When CoPt3Al4 in R3 is calculated with EAM (force field), the volume is 14.8 Å^3/atom. We ran AM05 on SrRu2SiGe in I4mm and found that its volume is 18.2 Å^3/atom. We ran PBEsol+DMFT on CoSc3N in Pm-3m and found that its largest paramagnetic-state d-shell local moment at long times is 0.862 μB, its maximum instantaneous local moment of a d shell is 1.640 μB and its quasi-particle mass in units of the bare band mass is 1.520. We ran TASK on In3GaAs4 in P-4m2 (-0.75% biaxial strain in the (110) plane) and found that its calculated bandgap energy is 0.72 eV. In the lab, unstrained In3GaAs4 (alloy, F-43m) shows a band gap of 0.57 eV (13 K, photoluminescence). We ran HSE06 on NbIrZn in Cmcm and found that its formation enthalpy is -0.53 eV per atom. We ran rSCAN on Cu2Sn3 in P-3m1 and found that its electronic DOS in a window of about ±0.2 eV centered on the Fermi energy is 0.379 states/eV per atom. When Ta2CN in P3m1 (-3% biaxial strain in the (0001) plane) is calculated with r2SCAN+rVV10, the calculated bandgap energy is 0.00 eV. When Pb3ZnSTe3 in R3m is calculated with PBEsol, the elastic constant C44 is -0.12 GPa.